Simulation summary

Ag6VF12 [P-1]; r2SCANh; calculated direct gap Eg^dir 1.24 eV; theoretical density 5.49 g/cm³; energy above the convex hull of competing phases 8 meV atom⁻¹
Ca2MgSi2O7 [P-421m]; DFT-HSE06; calculated direct gap Eg^dir 6.77 eV
Ca2Al2SiO7 [P-421m]; DFT-HSE06; calculated direct gap Eg^dir 6.34 eV
Cs2GeTe4 [P21/c]; HSEsol; calculated direct gap Eg^dir 2.08 eV; theoretical density 4.72 g/cm³; vs measured: Cs2GeTe4 (orthorhombic): density = 5.06 g/cm³ (single crystal, X-ray density from lattice parameters)
B1 YN; DFT-r2SCAN; calculated direct gap Eg^dir 0.98 eV; vs measured: smallest direct gap = 1.45 eV (powder, optical absorption edge)
Sr6Mg7H26 [C2/m]; DFT-HSE06; calculated direct gap Eg^dir 4.32 eV
CaCd2O3 [Imm2]; DFT-HSE06; calculated direct gap Eg^dir 2.30 eV
Ca4MnO5 [C2/m]; DFT-HSE06; calculated direct gap Eg^dir 4.41 eV; theoretical density 3.72 g/cm³; energy above the convex hull of competing phases 24 meV atom⁻¹
BaBe2P2 [I4/mmm]; DFT-HSE06; calculated direct gap Eg^dir 0.93 eV
ErFeF6 [Fm-3m]; DFT-HSE06 (remark: 4f levels left out); calculated direct gap Eg^dir 6.16 eV
ErNbN2 [P63/mmc]; DFT-HSE06 (remark: 4f levels left out); calculated direct gap Eg^dir 0.76 eV
ZnTaO3 [P-1]; DFT-HSE06; calculated direct gap Eg^dir 2.95 eV
BiInS3 [P21/m]; DFT-HSE06; calculated direct gap Eg^dir 2.15 eV; calculated band gap including spin-orbit coupling 1.39 eV; vs measured: BiInS3 (Pnma): band gap = 1.3 eV (film, 500 nm, optical absorption)
Tl3BS3 [P21/m]; DFT-HSE06; calculated direct gap Eg^dir 1.83 eV; calculated band gap including spin-orbit coupling 1.37 eV
rock-salt BaO [Fm-3m]; r2SCANh; calculated direct gap Eg^dir 3.11 eV; theoretical density 6.01 g/cm³; energy above the convex hull of competing phases -520 meV atom⁻¹; vs measured: smallest direct gap = 3.98 eV (NaCl type, single crystal, 2 K, direct gap at X point), density = 6.09 g/cm³ (halite, calculated from molar volume)
orthorhombic perovskite NaMgH3; DFT-HSE06; calculated direct gap Eg^dir 4.53 eV